First-principles data

Q: What does DFT-r2SCAN give for La2Pt2SiGe3 (space group Amm2) (+3% uniaxial strain along [001]) (remark: doubtful)?
A: The E_strained − E_unstrained is 6.360 meV atom⁻¹.

Q: What does HSE06+D3(BJ) give for orthorhombic CH₂ClI (space group Pna2₁, #33) (at 2 GPa)?
A: The calculated lowest direct band-gap energy E_dir is 4.206 eV and the hole eff. mass (directional harmonic avg.) is 1.662 m_e.

Task: estimate the DFT (LDA) result for rhombohedral CoPtGeSi₃ (space group R3m, #160).
Answer: electronic DOS in a window of about ±0.2 eV centered on the Fermi energy 0.227 states/eV per atom

Task: estimate the EAM (force field) result for Cu2Al5 (space group I4/mmm) (-0.75% biaxial strain in the (100) plane).
Answer: atomic volume 14.3 A^3/atom

Q: What does DFT-r2SCAN give for orthorhombic SnSSe (space group Pmn2₁, #31) (remark: doubtful: it includes the strain energy of another functional's geometry)?
A: The ΔE_f is -0.47 eV atom⁻¹.

Task: estimate the r2SCAN+D3(BJ) result for monoclinic FeV₂S₆ (space group C2/m, #12).
Answer: shortest V nearest-neighbour distance 2.177 Å and maximum first-shell bond length around vanadium 2.482 Å

Task: estimate the DFT-PBEsol result for Ti3Cu2Al (space group P4/mmm).
Answer: lowest optical phonon frequency at Γ (imaginary shown as negative) 111.7 cm^-1

Task: estimate the SevenNet-0 (machine-learned potential) result for trigonal Hf₂Ni₃CuAl₂ (space group P3m1, #156).
Answer: shear modulus (VRH average) 36.77 GPa, Young's modulus (Voigt–Reuss–Hill average) 102.1 GPa, second-order elastic constant C11 207.9 GPa, second-order elastic constant C12 136.0 GPa, second-order elastic constant C13 119.4 GPa and second-order elastic constant C33 211.0 GPa

Q: What does DFT-HSE06 give for monoclinic Cd₅HgS₃Te₃ (space group Cm, #8) (under biaxial strain of -1.6% in the (001) plane)?
A: The cell parameter a is 16.04 Å, the lattice parameter b is 4.343 Å, the unit-cell parameter c is 10.64 Å, the crystallographic density D_x is 5.770 g/cm^3, the ⟨d_NN⟩ is 2.621 Å and the shortest Hg nearest-neighbour distance is 2.594 Å.

Q: What does DFT-r2SCAN give for monoclinic Sc₂Au₂Zn₃ (space group C2/m, #12) (under biaxial strain of -2.4% in the (100) plane)?
A: The cell parameter a is 9.721 Å, the lattice parameter b is 4.239 Å, the unit-cell parameter c is 6.224 Å, the crystallographic density D_x is 9.350 g/cm^3, the ⟨d_NN⟩ is 2.608 Å and the shortest Zn nearest-neighbour distance is 2.447 Å.

Task: estimate the DFT-HSE06 result for tetragonal Fe₅CoPd₂Ni₂ (space group P4/mmm, #123) (under biaxial strain of -1% in the (001) plane) (remark: doubtful: it relaxed to a cell whose proportions differ from the given one's by over 8%).
Answer: magnetic moment per atom 2.07 μB per atom

Task: estimate the DFT-PBEsol result for rhombohedral CuInSn₆ (space group R3̄, #148) (-3.6% [11̄00] uniaxial strain).
Answer: σ_uniaxial (tensile > 0) 0.114 GPa

Q: What does PET-OMAD-S (machine-learned potential) give for monoclinic LaBi₃Mo₄N₁₂ (space group C2, #5)?
A: The atomic volume is 16.0 A^3/atom.

Q: What does DFT-HSE06 give for trigonal BaMgAg₂As₂O₈ (space group P3̄, #147)?
A: The conduction-band effective mass is 0.36 m_e.

Q: What does MACE-MPA-0 (machine-learned potential) give for orthorhombic IrAlO₄ (space group Cmmm, #65)?
A: The atomic volume is 10.2 A^3/atom.

Task: estimate the DFT-PBEsol result for In5N3As2 (space group I4/mmm).
Answer: ΔE_f 0.39 eV atom⁻¹

Task: estimate the HSEsol result for orthorhombic TiVO₄ (space group Pmc2₁, #26).
Answer: maximum local spin moment 0.825 μB

Task: estimate the r2SCAN+D3(BJ) result for orthorhombic ordered Ge₁.₅Si₁.₅C₂ (space group Imm2, #44) (shear strain of +1.5% between the [010] and [100] directions).
Answer: optical reflectance for 589 nm light 18.48 %, real part of the complex refractive index at 589 nm 2.443, k at 589 nm 0.365, real part of the complex refractive index at 193 nm 2.916 and k at 193 nm 2.639

Task: estimate the DFT-r2SCAN result for trigonal HfNbCGe (space group P3̄m1, #164) (under biaxial strain of +1.2% in the (112̄0) plane).
Answer: cell parameter a 3.290 Å, unit-cell parameter c 13.16 Å, crystallographic density D_x 9.690 g/cm^3, ⟨d_NN⟩ 2.370 Å, shortest Ge nearest-neighbour distance 2.771 Å and maximum first-shell bond length around germanium 2.849 Å

Task: estimate the HSE12s result for MoCo3B2 (space group P6/mmm) (on the lattice of NbCo3B2).
Answer: calculated energy gap 0.00 eV

Task: estimate the r2SCAN+rVV10 result for C2H6Cl5TaTe (space group Cmc21) (at 4 GPa).
Answer: hole eff. mass (directional harmonic avg.) 1.262 m_e

In the lab, MoO3 (orthorhombic alpha-MoO3, Pnma) shows a smallest direct gap of 3.2 eV (nanostructure, diffuse reflectance spectroscopy).
Task: estimate the DFT-HSE06 result for MoO₃-II (shear strain of +1.5% between the [100] and [010] directions).
Answer: calculated lowest direct band-gap energy E_dir 4.134 eV and median ħω of optical transitions 7.121 eV

Task: estimate the MACE-MPA-0 (machine-learned potential) result for monoclinic Cu₂GeTe₃ (space group Cc, #9).
Answer: atomic volume 27.7 A^3/atom

Q: What does rev-vdW-DF2 give for TaMoSSe3 (space group P3m1)?
A: The atomic volume is 20.3 A^3/atom.